Calculated properties

compound  space group  theory  formation energy [eV/atom]  experiment
Cu2Lu  I4/mmm  r2SCAN  -0.2  -
Cs2Zn3O4  C2/c  r2SCAN+rVV10  -1.6  -
Co2TlKO4  I-4  r2SCAN+U  -1.2  -
ScSBr  F-43m  PBEsol  -1.8  -
GaMg2  I4/mmm  r2SCAN  -0.1  GaMg2 (P-62c): formation enthalpy -27.2 kJ/mol, or -0.0941 eV/atom (derived from measured fusion and liquid mixing enthalpies, fusion and mixing calorimetry)
Ca3AsBr3  Pm-3m  r2SCAN+rVV10  -2.0  -
CrUO9S  P-1  r2SCAN+rVV10  -2.1  -
Sr2O3  P4/mmm  r2SCAN+rVV10  -2.4  -
catangasite (TaGa3Ca3Si2O14)  -  r2SCAN  -2.9  -
chalcopyrite GaAgTe2  -  r2SCAN+rVV10  -0.3  formation enthalpy -140.2 kJ/mol, or -0.3633 eV/atom
rutile NiO2  -  r2SCAN  -0.8  -
KCdP  P4/nmm  r2SCAN  -0.5  -
Th2SbN2  I4/mmm  r2SCAN  -1.8  -
K2NiF4-type CdCs2Cl4  I4/mmm  r2SCAN+rVV10  -2.0  formation enthalpy -1326 kJ/mol (powder, 298.1 K, solution calorimetry)
LiNaSe  P6_3/mmc  PBE  -1.1  -
BeScSi  I4_1md  r2SCAN  -0.6  -
Sn2Na2Se3  P-3m1  r2SCAN+rVV10  -0.7  -
HfSr2GeO6  I4/m  r2SCAN  -3.1  -
YBaS2  R-3m  r2SCAN  -2.3  -
Ag3Al3P4O16  P-1  r2SCAN  -2.3  -
PtSmSi3  I4mm  r2SCAN  -0.8  -
ZnF2  Fm-3m  r2SCAN  -2.5  ZnF2 (P42/mnm): formation enthalpy -764.4 kJ/mol (298 K, fluorine bomb calorimetry)
PaLa2PO4  R-3m  r2SCAN  -3.4  -
Mo2ZrCdS6  P6_3/mcm  r2SCAN  -1.1  -
PdCd2F6  Cmce  r2SCAN+rVV10  -2.1  -
In3AuPt2Mg3  P-62m  r2SCAN  -0.6  -
Li2SeO3  C2/m  optB86b-vdW  -1.7  Li2SeO3 (phase not stated): formation enthalpy -1031.8 kJ/mol (298 K, solution calorimetry)
YNaO2  R-3m  r2SCAN  -3.1  -
hcp Re  P6_3/mmc  r2SCAN  0.0  -
Ir2CsAs2  I4/mmm  r2SCAN  -0.6  -
Cd2PO5H  Cc  r2SCAN+rVV10  -1.8  -
LuSF  R-3m  HSE06  -3.1  -